First-principles data

FeCo₂PtN (P4/mmm, No. 123) was studied in rVV10, where its atomic volume equals 11.4 Å³/atom.
Ag₂Se₃Mo₃O₁₆ (C2, No. 5) was studied in r²SCAN, where its atomic volume equals 14.1 Å³/atom.
Within GGA-PBEsol, SiGe₃ (R3m, No. 160) (-3% isotropic strain within the (0001) plane) is found to have an atomic volume of 21.0 Å³/atom.
Within r²SCAN+rVV10, Y₂O₃ (yttria) (C2/m, No. 12) is found to have an atomic volume of 13.4 Å³/atom. As measured, Y2O3 (Ia-3) has a volume of 15.07 Å³/atom (298 K, diffraction).
Within GGA-PBEsol, Ti₃VIn₂ (P4/mmm, No. 123) (pressure: 10 GPa) is found to have an atomic volume of 16.0 Å³/atom.
Within r²SCANh, AgZn₂InO₄ (I4̄2m, No. 121) is found to have an atomic volume of 13.7 Å³/atom.
Within r²SCAN, Rh₄AlGaSi₄ (C2/m, No. 12) is found to have an atomic volume of 14.5 Å³/atom.
Within GGA-PBEsol, CaZrSb₂ (Cm, No. 8) is found to have an atomic volume of 27.5 Å³/atom.
Within PET-OMAD-S (machine-learned potential), Mg₄ZnS₃Se₂ (R3m, No. 160) is found to have an atomic volume of 23.2 Å³/atom.
Cs3AgF6 (P-1) (at 4 GPa) was studied in HSE12 (remark: doubtful: the cells may be in different spin or electronic states, so their differences needn't come from the stated change), where its atomic volume equals 19.9 Å³/atom.
Within AM05, 2H-silicon carbide (P6₃mc, No. 186) (-4.5% strain applied along the [0001] axis) is found to have an atomic volume of 9.9 Å³/atom. In experiments on unstrained SiC (P63mc), the volume is 10.34 Å³/atom (diffraction).
Within PET-OMat-S (machine-learned potential), Zr₂WRh (P4/mmm, No. 123) is found to have an atomic volume of 18.3 Å³/atom.
Within r²SCAN, MnIn (P4/mmm, No. 123) (remark: doubtful) is found to have an atomic volume of 18.6 Å³/atom.
Al₂Te₃ (aluminium telluride) (Imm2, No. 44) was studied in SevenNet-l3i5 (machine-learned potential), where its atomic volume equals 33.4 Å³/atom.
Within vdW-DF3-opt2, pilsenite (Bi₄Te₃) (R3̄m, No. 166) is found to have an atomic volume of 34.7 Å³/atom. As measured, it has a volume of 34.22 Å³/atom (diffraction).
Within HSE, Ti₆ZnSi (Pm3̄, No. 200) is found to have an atomic volume of 15.8 Å³/atom.